Formula  Symmetry  System  observed  Method  Remark  Result
Co2IrPt2  P4/n  cell parameters taken from IrCo2Ni2  -  DFT (r2SCAN)  -  density of states within about 0.4 eV of the Fermi energy 0.926 states/eV per atom; spin polarization near the Fermi level -19.76 %; maximum atom-resolved spin moment 1.824 μ_B
WAl8  I4/mmm  -  -  rev-vdW-DF2  -  density of states within about 0.2 eV of the Fermi energy 0.492 states/eV per atom
FeIr4In3  P4/mmm  +2.4% biaxial strain in the (001) plane, other dimensions held  -  DFT (PBEsol)  -  net magnetization 0.53 μB/atom
Cu3MoS4  P-43m  -  -  PET-OMat-S (machine-learned potential)  -  atomic volume 19.8 Å³ per atom
Ge6VZr2  C222  -  -  WC  -  calculated electronic band gap 0.00 eV
Co4Ni  Immm  (100)-plane biaxial strain: -1.6%  -  PET-OMat-S (machine-learned potential)  -  total energy per atom referenced to zero strain 6.451 meV/atom; mean biaxial stress (tension positive) -5.949 GPa
GaGeMn  P4/nmm  spins antiparallel between neighbouring (001) planes  -  DFT (PBEsol)  -  atomic volume 14.6 Å³ per atom
Ga5AlN4Sb2  P3m1  -  -  PET-OMAD-S (machine-learned potential)  without LO-TO splitting  highest Γ-point phonon frequency 669 cm⁻¹
Fe2Mn5Pd7  P4/mmm  -  -  hybrid DFT (HSE06)  not the ground state; doubtful: the cell isn't fully relaxed  density of states within about 0.4 eV of the Fermi energy 0.380 states/eV per atom; spin polarization near the Fermi level -38.89 %; maximum atom-resolved spin moment 4.474 μ_B
Ge3Ni2PtSi3  Amm2  under 4 GPa  -  DFT (r2SCAN)  -  atomic volume 14.4 Å³ per atom
Ru3PtAl4  R-3m  -0.75% biaxial strain in the (0001) plane  -  DFT (r2SCAN)  -  strain perpendicular to the (0001) plane 0.539 %
MoO4Pb2  I4/mmm  -  -  DFT (PBEsol)  -  formation enthalpy -1.42 eV per atom
Cs2HI  P4/mbm  (001) in-plane biaxial strain of +1%, no out-of-plane cell relaxation  -  HSE06@PBE  -  calculated direct band gap 3.927 eV
titanium monocarbide  P6_3/mmc  under 2 GPa  TiC (Fm-3m) at ambient pressure: volume 10.13 Å³/atom (diffraction)  DFT (r2SCAN)  -  atomic volume 10.7 Å³ per atom
AlLaO8Ta2  I-4  -  -  hybrid DFT (HSE06)  doubtful: it includes the strain energy of another functional's geometry  formation enthalpy -3.04 eV per atom
Pb2S4SnZn  C2/m  -  -  DFT (PBEsol)  without LO-TO splitting  highest Γ-point phonon frequency 256 cm⁻¹